cubic YAg (No. 221) by MACE-MPA-0 (a learned potential that was trained on PBE), at its own relaxed structure and not DFT's => heat of formation -0.35 eV atom⁻¹; vs measured: formation enthalpy -53.6 kJ/mol
B2 PdIn by revPBE => heat of formation -0.47 eV atom⁻¹; vs measured: formation enthalpy -122.8 kJ/mol (powder, 320 K, liquid-tin solution calorimetry)